We ran HSE06+D3(BJ) on monoclinic ZnPbBr2I2 (C2/m) (remark: without LO-TO splitting) and found that its highest phonon wavenumber at q = 0 (without LO–TO splitting) is 151 cm-1.
When Hf2CrN3 (Immm) (+0.75% biaxial strain in the (001) plane) is calculated with r²SCAN, the magnetization M is 0.4 μB per atom.
We ran MACE-MPA-0 (machine-learned potential) on cubic Li3SbS4 (P-43m) (-0.5% (001) biaxial strain) and found that its average volume per atom is 22 Å^3/atom.
When rhombohedral Ba3As2O8 (R-3m) is calculated with DD-RSH-CAM, the computed band gap is 8.3 eV.
When orthorhombic BiAuNaRb (Ama2) is calculated with r²SCAN, the frequency of the lowest Γ-point optical mode (negative values denote imaginary frequencies) is 27.63 cm-1.
We ran r2SCAN+SOC on orthorhombic TiHf3CN3 (Pmmm) and found that its average volume per atom is 11 Å^3/atom.
We ran HSE06@PBE on rhombohedral YNaSe2 (R-3m) and found that its computed minimum vertical band gap is 3.808 eV.
When GaAl2Te3 (C2/m) is calculated with PET-OMAD-S+D3(BJ) (machine-learned potential), the K_0 is 31 GPa.
We ran PBEsol on tetragonal AgCuSc (I4mm) (remark: without LO-TO splitting) and found that its highest phonon wavenumber at q = 0 (without LO–TO splitting) is 243 cm-1.
When trigonal In2Zn2SrBa (P-3m1) is calculated with PBEsol, the K_0 is 38 GPa.
We ran optB86b-vdW on cubic Ir7Ti (Fm-3m) (+2% (001) biaxial strain) and found that its computed band gap is 0.0 eV.
We ran BEEF-vdW on monoclinic GaZr2C (C2/m) and found that its average volume per atom is 17 Å^3/atom.
We ran PBEsol on RhNiMg2 (P4/mmm) and found that its average volume per atom is 14 Å^3/atom.
We ran HSE06 on GeS2 (P3121) (+0.75% biaxial strain in the (0001) plane) and found that its computed minimum vertical band gap is 3.051 eV, its energy relative to the unstrained structure is 0.489 meV per atom and its average in-plane normal stress (+ tensile, − compressive) is 0.433 GPa.
We ran PET-OMat-S (machine-learned potential) on tetragonal Ru2LaMgGe2 (P4mm) and found that its K_0 is 86 GPa.
When cubic CuNi7 (Fm-3m) (lattice parameters set to Ni7Ag values) is calculated with HSE06 (remark: without LO-TO splitting), the highest phonon wavenumber at q = 0 (without LO–TO splitting) is 249 cm-1.
We ran LDA on cubic RuMoWV (F-43m) and found that its average volume per atom is 14 Å^3/atom.
We ran r²SCAN on monoclinic Ge2SO3 (P21) and found that its mass per unit volume is 3.607 g/cm³, its cell parameter a is 5.026 Å, its b-axis lattice constant is 7.320 Å, its unit-cell parameter c is 5.640 Å, its conventional unit cell angle β is 90.69 ° and its average distance from S to its 2 nearest neighbors is 2.195 Å.
We ran optB86b-vdW on tetragonal BeCN2 (I-4m2) and found that its frequency of the lowest Γ-point optical mode (negative values denote imaginary frequencies) is 357.8 cm-1.
When cubic AlTi (Fd-3m) is calculated with r²SCAN, the mass per unit volume is 3.799 g/cm³, the average nearest-neighbor distance ⟨d_NN⟩ is 2.770 Å, the cell parameter a is 6.397 Å and the average nearest-neighbor distance at the 8-coordinate Ti site is 2.770 Å. When AlTi (P4/mmm) is measured, the density is 3.8 g/cm³ (stoichiometric binary).
We ran LDA on tetragonal InAgS2 (-1.5% (001) biaxial strain) and found that its energy relative to the unstrained structure is 1.719 meV per atom and its average in-plane normal stress (+ tensile, − compressive) is -0.792 GPa.
We ran vdW-DF-cx on tetragonal CdLa2O2 (I4/mmm) and found that its K_0 is 62 GPa.
When tetragonal K2TeO4 (I4/mmm) is calculated with HSE06, the cell parameter a is 3.949 Å, the unit-cell parameter c is 13.41 Å, the mass per unit volume is 4.285 g/cm³ and the average nearest-neighbor distance ⟨d_NN⟩ is 2.140 Å.
We ran SCAN+rVV10 on tetragonal In2CuAuSe4 (I-4) and found that its average volume per atom is 25 Å^3/atom.
We ran HSE06 on rhombohedral Ga5P4Sb (R3m) and found that its ΔH_f is -0.4 eV per atom.
We ran MS2 on orthorhombic TiAg2Se3 (Imm2) and found that its average volume per atom is 26 Å^3/atom.
We ran r²SCAN on trigonal Al2InBAs4 (P3m1) and found that its computed band gap is 0.0 eV.
When rhombohedral ZrAg2Cl6 (R-3) is calculated with LDA, the frequency of the lowest Γ-point optical mode (negative values denote imaginary frequencies) is 35.84 cm-1.
We ran PET-OMat-S (machine-learned potential) on cubic GaCuC4N4 (P-43m) (ε_[111] = +0.75%, uniaxial) and found that its average volume per atom is 20 Å^3/atom.
When hexagonal LiIrNb (P-62m) (lattice parameters set to NbIrZn values) is calculated with r²SCAN, the computed band gap is 0.0 eV.
We ran rVV10 on Th3S3H3IBr2 (Cm) and found that its frequency of the lowest Γ-point optical mode (negative values denote imaginary frequencies) is 58.65 cm-1.
When fluorite CaF2 (sheared by +1.12% between the [110] and [001] axes) is calculated with r²SCAN (remark: without LO-TO splitting), the highest phonon wavenumber at q = 0 (without LO–TO splitting) is 329 cm-1. As measured, unstrained CaF2 (fluorite, Fm-3m) has a highest zone-centre phonon of 320 cm⁻¹ (Raman spectroscopy).